Q: What does SevenNet-0 (machine-learned potential) give for AuNi$_6$Pt in P4/mmm (-1.5% biaxial strain parallel to (001))?
A: The V/N is 12.3 Å^3/atom.

Task: estimate the vdW-DF2 result for Al$_2$OSc$_6$ in Fm-3m (remark: without LO-TO splitting).
Answer: maximum zone-center phonon frequency (no LO-TO splitting) 398 cm-1

Q: What does evGW0@r²SCAN give for C$_4$H$_5$NO$_3$ in P2$_1$2$_1$2$_1$?
A: The calculated electronic band gap is 8.02 eV.

Task: estimate the evGW0@PBEsol result for Hg$_3$S$_4$Sn in P-43m ((001) plane strained biaxially by +2%, remaining dimensions unchanged).
Answer: calculated lowest direct bandgap 1.567 eV

Q: What does r²SCAN give for Ba$_2$Na$_2$SeTe$_2$ in C2/m?
A: The V/N is 37.9 Å^3/atom.

Task: estimate the r²SCAN result for LuO$_4$Sb in I4$_1$/amd.
Answer: calculated lowest direct bandgap 2.829 eV

Q: What does rVV10 give for C$_6$H$_{12}$N$_2$Te$_4$Sn in C2/c?
A: The calculated density is 3.305 g cm⁻³, the mean NN distance is 1.377 Å, the lattice parameter a is 10.30 Å, the b-axis lattice constant is 11.40 Å, the unit-cell edge length c is 13.37 Å and the cell angle beta (conventional cell) is 108.5 deg.

Q: What does GW (G0W0@HSE06) give for B$_5$GaN$_4$P$_2$ in P-6m2?
A: The calculated lowest direct bandgap is 1.872 eV.

Q: What does LDA+SOC give for AgAuBaGe$_2$ in I-4m2?
A: The density of states N(E) averaged over approximately E$_F$ ± 0.2 eV is 0.364 states/eV per atom.

Q: What does GGA-PBEsol give for CoFe in C2/m (+1.5% biaxial strain parallel to (001))?
A: The lattice parameter a is 8.914 Å, the b-axis lattice constant is 2.461 Å, the unit-cell edge length c is 4.185 Å, the calculated density is 9.513 g cm⁻³, the mean NN distance is 2.372 Å and the minimum first-shell coordination distance d$_{min}$ of Co is 2.370 Å.
In the lab, unstrained CoFe (phase not stated) shows a density of 8031 kg/m³.

Task: estimate the HSE06+D3(BJ) result for HfSe$_6$VZr in R3.
Answer: largest local magnetic moment (spin contribution) 1.727 Bohr magnetons

Q: What does r²SCAN give for Pt$_2$RuSi$_4$W$_2$ in P3m1?
A: The calculated density is 10.89 g cm⁻³, the mean NN distance is 2.488 Å, the lattice parameter a is 3.992 Å, the unit-cell edge length c is 10.73 Å and the mean bond length between the Pt site and its 8 nearest neighbours is 2.574 Å.

Task: estimate the GGA-PBEsol result for Mo$_2$Pt$_2$W in I4mm.
Answer: heat of formation -0.12 eV per atom

Q: What does SOGGA give for Ag$_5$S$_4$Sb in C2/m (-1% uniaxial strain parallel to [100])?
A: The V/N is 18.8 Å^3/atom.
In the lab, unstrained Ag5S4Sb (Cmc21) shows a volume of 21.06 Å³/atom (diffraction).

Task: estimate the r²SCAN result for Fe$_3$MnNiPd$_3$ in Pmm2 ((001) plane strained biaxially by +2.4%, remaining dimensions unchanged) (remark: doubtful: the average over energy may be far from the value at the Fermi level itself, and can even change the other way).
Answer: density of states N(E) averaged over approximately E$_F$ ± 0.2 eV 0.619 states/eV per atom

Task: estimate the r²SCAN result for SrCuSCl in P4/nmm.
Answer: calculated lowest direct bandgap 1.123 eV

Task: estimate the v2-sregTM result for ZnAs2Te in R3m (+1% biaxial strain in the (0001) plane, other dimensions held).
Answer: m$_h$* (harmonic average over directions) 0.260 m_0

Task: estimate the GGA-PBEsol result for Ru$_3$Ti$_5$ in P4/mmm.
Answer: stiffness matrix element C33 311.9 GPa, stiffness matrix element C44 88.05 GPa, ν$_H$ 0.283, polycrystalline P-wave velocity 6.453 km s⁻¹, v$_t$ (polycrystal) 3.547 km s⁻¹ and Θ$_D$ (elastic) 481.7 K

Task: estimate the r²SCAN result for Fe7Pt in I4/mmm.
Answer: v$_t$ (polycrystal) 2.843 km s⁻¹ and Θ$_D$ (elastic) 410.5 K

Task: estimate the LDA result for Se$_8$Sn$_3$V in P-3m1 (-0.75% biaxial strain parallel to (0001)).
Answer: density of states N(E) averaged over approximately E$_F$ ± 0.4 eV 0.341 states/eV per atom, spin polarization around the Fermi energy 59.38 % and largest local magnetic moment (spin contribution) 1.434 Bohr magnetons

Q: What does HSE give for Pb$_4$Se$_2$SnTe$_3$ in Imm2 (+1.5% biaxial strain parallel to (010))?
A: The lattice parameter a is 4.542 Å, the b-axis lattice constant is 6.366 Å, the unit-cell edge length c is 22.79 Å, the calculated density is 7.502 g cm⁻³, the mean NN distance is 3.078 Å and the minimum first-shell coordination distance d$_{min}$ of Sn is 3.091 Å.

Task: estimate the HSE result for Mg2CuScS4 in Pmm2.
Answer: relative energy E$_{rel}$ (reference: I-42m ordering) 50.82 meV atom⁻¹

Task: estimate the MS1 result for Ir$_3$MoTi$_4$ in I4/mmm.
Answer: calculated electronic band gap 0.00 eV

Q: What does HSE give for BiSn$_2$Sr$_2$ in Cmmm (remark: doubtful: it includes the strain energy of another functional's geometry)?
A: The heat of formation is -0.64 eV per atom.